Simulation summary

Task: estimate the optB86b-vdW result for Cd₄MgSe₅ [#166] (lattice parameters set to Ca₄MgSe₅ values).
Answer: mean density of states in a window of roughly ±0.2 eV centred on EF 0.289 states/eV per atom

Q: What does r²SCAN give for Pd₃Pt₂ [#139] ((110)-plane biaxial strain: +1.5%, cell clamped out of plane)?
A: The mean density of states in a window of roughly ±0.2 eV centred on EF is 1.913 states/eV per atom, the energy relative to the unstrained structure is 9.366 meV/atom and the direction-averaged in-plane stress σip (positive for tension) is 6.226 GPa.

Task: estimate the r²SCAN result for CN₃TaW₃ [#25] (lattice parameters set to VW₃CN₃ values).
Answer: mean density of states in a window of roughly ±0.2 eV centred on EF 0.342 states/eV per atom

Task: estimate the r2SCAN+rVV10 result for BaNiPdSi [#160].
Answer: mean density of states in a window of roughly ±0.2 eV centred on EF 0.615 states/eV per atom and average Fermi velocity 5.223 10⁵ m/s

Q: What does PBEsol give for InLaScZn [#216]?
A: The mean density of states in a window of roughly ±0.2 eV centred on EF is 0.908 states/eV per atom, the average Fermi velocity is 2.728 10⁵ m/s, the polycrystalline shear modulus in the Voigt-Reuss-Hill approximation is 29.25 GPa, the E_Hill is 76.10 GPa, the second-order elastic constant C11 is 83.50 GPa and the second-order elastic constant C12 is 53.76 GPa.

Task: estimate the PBEsol result for AlB₂Mn₂ MAB phase [#65].
Answer: mean density of states in a window of roughly ±0.2 eV centred on EF 0.538 states/eV per atom, electron spin polarization in an energy window around EF 19.32 % and maximum local spin moment 0.351 Bohr magnetons
When it is measured, the ordered moment is 0.71 μB (for Mn, at 1.6 K, by neutron diffraction).

Q: What does MS0 give for SrNi2Si2 [I4/mmm]?
A: The mean density of states in a window of roughly ±0.2 eV centred on EF is 0.568 states/eV per atom.

Task: estimate the r²SCAN result for AlLaPt₂ [#166].
Answer: mean density of states in a window of roughly ±0.2 eV centred on EF 0.541 states/eV per atom and average Fermi velocity 5.432 10⁵ m/s